Q: What does PBE+D3(BJ) give for ordered Zr₀.₅Ti₀.₅Cl₄ in No. 3 (+1% (001) biaxial strain)?
A: The volume is 26.6 Å³ per atom.

Task: estimate the MACE-MPA-0 (machine-learned potential) result for TbGaAs in No. 187.
Answer: volume 21.2 Å³ per atom

Q: What does SevenNet-0 (machine-learned potential) give for BaCoAgIn₂ in No. 107?
A: The volume is 25.5 Å³ per atom.

When ZnS (F-43m) is measured, the volume is 19.09 Å³/atom (diffraction).
Q: What does PBEsol give for sphalerite (ZnS)?
A: The volume is 19.2 Å³ per atom.

When ScGa (Cmcm) is measured, the volume is 19.98 Å³/atom (diffraction).
Q: What does PBE give for ScGa in No. 221?
A: The volume is 18.9 Å³ per atom.

Q: What does PBEsol give for WTa₂N₃ in No. 187?
A: The volume is 10.5 Å³ per atom.

Task: estimate the PET-OMat-S (machine-learned potential) result for ordered Ge₀.₃₇₅Si₀.₆₂₅ in No. 25 (+1% (001) biaxial strain).
Answer: volume 21.8 Å³ per atom

Task: estimate the PBEsol result for CuCo₂Ni in No. 123.
Answer: volume 10.6 Å³ per atom